Computed values

Calculations on tetragonal ErSF in P4/nmm with r2SCAN+rVV10 yield a crystallographic density Dx of 7.83 g/cm³ and an energy relative to competing phases of -29 meV/atom. In the lab, ErSF (P4/nmm) shows a density of 7.63 g/cm³ (tetragonal PbFCl type, X-ray density). Calculations on a (10-10)-oriented surface of MgZn2-type ZrRu2 with r2SCAN meta-GGA yield a specific surface energy of 2.64 J/m^2. With r2SCAN meta-GGA, we obtain for monoclinic Sc2CuGe in P2_1/m a B0 of 94 GPa. With r2SCAN+U, we obtain for orthorhombic AcVO3 in Imma a highest magnetic moment on any atom of 1.50 Bohr magnetons, a spontaneous magnetization of 0.00 T and a magnetic energy difference ΔE = E_other − EFM (lowest-energy other order) of -31.6 meV per magnetic atom. With HSE06 hybrid DFT, we obtain for orthorhombic InBF4 in Pnma a calculated direct gap Eg^dir of 5.29 eV. With DFT (PBEsol), we obtain for triclinic Rb3PdNb4(PO4)8 in P1 a volume per atom of 16.0 Å³/atom. With r2SCAN+rVV10 with the RPA's correction, we obtain for a neutral Cu monovacancy in chalcopyrite CuGaS2 a formation energy of a neutral Cu vacancy including the random phase approximation correction of 0.85 eV. Calculations on the (11-20) surface of YbMo6S8 in R-3 with r2SCAN meta-GGA (remark: on (11−20), C next to Mo, H to Mo and S) yield an Ea(CH4* dissociation, r2SCAN) of 1.48 eV, a ΔE‡_diss from CH4(g) (r²SCAN) of 1.231 eV and a r2SCAN transition-state energy for CH4 dissociation of 1.23 eV. Calculations on tetragonal Sc5BSe4 in I4/m with r2SCAN meta-GGA yield a net magnetic moment μ of 0.00 μB per atom. With r2SCAN meta-GGA, we obtain for a (311)-oriented surface of Heusler Fe2TiGa a work function Φ of 3.82 eV. Calculations on orthorhombic Mn5Co6Al in Cmmm with r2SCAN meta-GGA yield a highest magnetic moment on any atom of 2.97 Bohr magnetons, a spontaneous magnetization of 1.70 T, an abs(P(EF)) of 94 % and a magnetic energy difference ΔE = E_other − EFM (lowest-energy other order) of 34 meV per magnetic atom. Calculations on monoclinic ZnAsS3 in C2/m with HSE06 hybrid DFT yield a calculated direct gap Eg^dir of 2.73 eV and a calculated E_gap with SO coupling of 2.62 eV. Calculations on Cu7Al in Fm-3m with r2SCAN meta-GGA yield a net magnetic moment μ of 0.00 μB per atom. Calculations on Ba16Te7SeO40 in P-1 with r2SCANh yield a calculated E_gap of 4.05 eV. Calculations on rhombohedral ScGa3S6 in R3 with r2SCAN meta-GGA yield a formation enthalpy of -0.98 eV/atom. With vdW-DF3-opt2, we obtain for rhombohedral Y3C in R-3m a formation enthalpy of -0.21 eV/atom. With r2SCAN meta-GGA, we obtain for a (114)-oriented surface of tetragonal TaPd12In3 in P4/mmm a specific surface energy of 1.46 J/m^2. Calculations on chalcopyrite CuAlTe2 with HSE06 hybrid DFT yield a calculated E_gap of 2.22 eV. In the lab, it shows a band gap of 2.06 eV. Calculations on a (11-20)-oriented surface of rhombohedral Mg17Zn9RuO27 in R3m with r2SCAN meta-GGA yield a specific surface energy of 2.15 J/m^2. With r2SCAN meta-GGA, we obtain for monoclinic Cu8MnSn3Se4S8 in Cm a volume per atom of 20.6 Å³/atom. Calculations on orthorhombic SrCaMgP2 in Cmc2_1 with r2SCAN+rVV10 yield a crystallographic density Dx of 2.89 g/cm³, an energy relative to competing phases of -21 meV/atom and a cohesive energy of the solid of 3.90 eV/atom. Calculations on a (011)-oriented surface of orthorhombic In3AsSe2 in Immm with RPBE yield an adsorption energy of intact H2O (RPBE) of -0.14 eV. With r2SCAN meta-GGA, we obtain for FeVO4-II a crystallographic density Dx of 3.99 g/cm³, an energy relative to competing phases of 12 meV/atom and a cohesive energy of the solid of 5.60 eV/atom. As measured, FeVO4 (P-1) has a density of 3.68 g/cm³. Calculations on trigonal Li2SnI6 in P-31m with r2SCAN+rVV10 yield an elongation of the equilibrium crystal shape of 1, an equilibrium morphology flatness of 1.95, an area fraction of the dominant facet family in the Wulff shape of 33 %, a weighted surface energy γ̄ (Wulff shape) of 0.16 J/m^2, a 5 nm particle formation energy of -0.777 eV/atom and an ECS sphericity of 0.87.